DFT (PBEsol) run on Ta4Mo2C3 [No. 156] finished: modulus of rigidity (Hill average) = 149.9 GPa, Young's modulus (Voigt–Reuss–Hill average) = 380.5 GPa, elastic stiffness coefficient c11 = 503.5 GPa, elastic stiffness coefficient c12 = 154.6 GPa, elastic stiffness coefficient c13 = 163.0 GPa, elastic stiffness coefficient c33 = 505.8 GPa
r2SCAN+rVV10 run on Nb3Cu [No. 65], constrained to the V3Cu lattice finished: DOS within ~0.2 eV of EF = 0.459 states/eV per atom, average Fermi velocity = 6.331 10⁵ m/s
DFT (r2SCAN) run on Ca2CdSbBi [No. 36] finished: calculated minimum vertical band gap = 0.507 eV
HISS+SOC run on Ba2Lu2O5 [No. 123] finished: calculated band gap = 4.1 eV
DFT (PBEsol) run on CdB2O4 (cadmium metaborate) [No. 87], under uniaxial strain of -2.4% in the [001] direction finished: electron effective mass = 0.60 m_0
hybrid DFT (HSE06) run on In2S3 (indium(III) sulfide) [No. 9], under uniaxial strain of -4.5% in the [010] direction finished: volume per atom = 27 Å³/atom; vs experiment: unstrained In2S3 (R-3c): volume = 21.83 Å³/atom (diffraction)
hybrid DFT (HSE06) run on Nb3SnS5Se3 [No. 156], at 0.5 GPa finished: calculated band gap = 0.0 eV
DFT (PBEsol) run on Ti3MoN4 [No. 166], (0001) plane strained biaxially by +3% finished: DOS within ~0.2 eV of EF = 0.496 states/eV per atom, energy relative to the unstrained structure = 24.70 meV atom⁻¹, mean biaxial stress (tension positive) = 13.99 GPa
vdW-DF2 run on LaZrPd2Ge2 [No. 164] finished: volume per atom = 22 Å³/atom
DFT (PBEsol) run on Pt4Ni5 [No. 87] finished: volume per atom = 13 Å³/atom
optPBE-vdW run on Y2RuZnC [No. 123] finished: volume per atom = 19 Å³/atom
PBEsol+SOC run on UPt4B [No. 191], (11-20) plane strained biaxially by +1% finished: DOS within ~0.4 eV of EF = 1.216 states/eV per atom, maximum local spin moment = 1.760 Bohr magnetons, maximum absolute local orbital moment = 3.074 Bohr magnetons
DFT (PBEsol) run on TaNbAu8Ag2 [No. 123], under uniaxial strain of -0.75% in the [001] direction finished: DOS within ~0.4 eV of EF = 0.468 states/eV per atom, stress along the uniaxial loading direction (positive for tension) = -0.388 GPa
vdW-DF2 run on wolframite indium tantalate, under uniaxial strain of -2% in the [100] direction finished: electron effective mass = 1.04 m_0
HSE06+D3 run on CH4N2Se [No. 26] finished: calculated minimum vertical band gap = 4.041 eV
DFT (r2SCAN) run on LaY2B6 [R-3m], +1% biaxial strain in the (0001) plane finished: DOS within ~0.2 eV of EF = 0.417 states/eV per atom, energy relative to the unstrained structure = 1.035 meV atom⁻¹, mean biaxial stress (tension positive) = 1.461 GPa
optPBE-vdW run on HfZr2S5Te [No. 1] (remark: doubtful) finished: electron effective mass = 0.61 m_0
r2SCAN+D3(BJ) run on C2H6Hg2O6S2 [C2/c], at 6 GPa finished: calculated band gap = 3.3 eV
hybrid DFT (HSE06) run on Y3AlTe6 [R-3], at 4 GPa finished: lattice parameter a = 7.186 Å, lattice parameter c = 19.76 Å, theoretical density = 5.972 g/cc, average nearest-neighbor distance = 2.834 Å, shortest Te–neighbor distance in the first coordination shell = 2.762 Å, maximum distance from Te to its first-shell neighbors = 3.039 Å
DFT (PBEsol) run on K3NbSe2Te2 [No. 42] finished: mh* (harmonic average over directions) = 0.705 m_0
DFT (PBEsol) run on La2FeIr4Ge3 [No. 115] (remark: not the ground state; without LO-TO splitting) finished: top zone-centre optical mode = 272 cm-1
PET-OMat-S (machine-learned potential) run on CoIrAl [No. 216] finished: volume per atom = 16 Å³/atom
DFT (r2SCAN) run on Ni2CuAl5 [No. 3] finished: DOS within ~0.2 eV of EF = 0.296 states/eV per atom
hybrid DFT (HSE06) run on TaCoGa2 [No. 63] finished: DOS within ~0.2 eV of EF = 0.271 states/eV per atom, modulus of rigidity (Hill average) = 74.47 GPa, Young's modulus (Voigt–Reuss–Hill average) = 197.5 GPa, Poisson's ratio from the Hill-averaged bulk and shear moduli = 0.326, longitudinal acoustic velocity (polycrystalline average) = 5.062 km/s, polycrystalline shear wave velocity = 2.574 km/s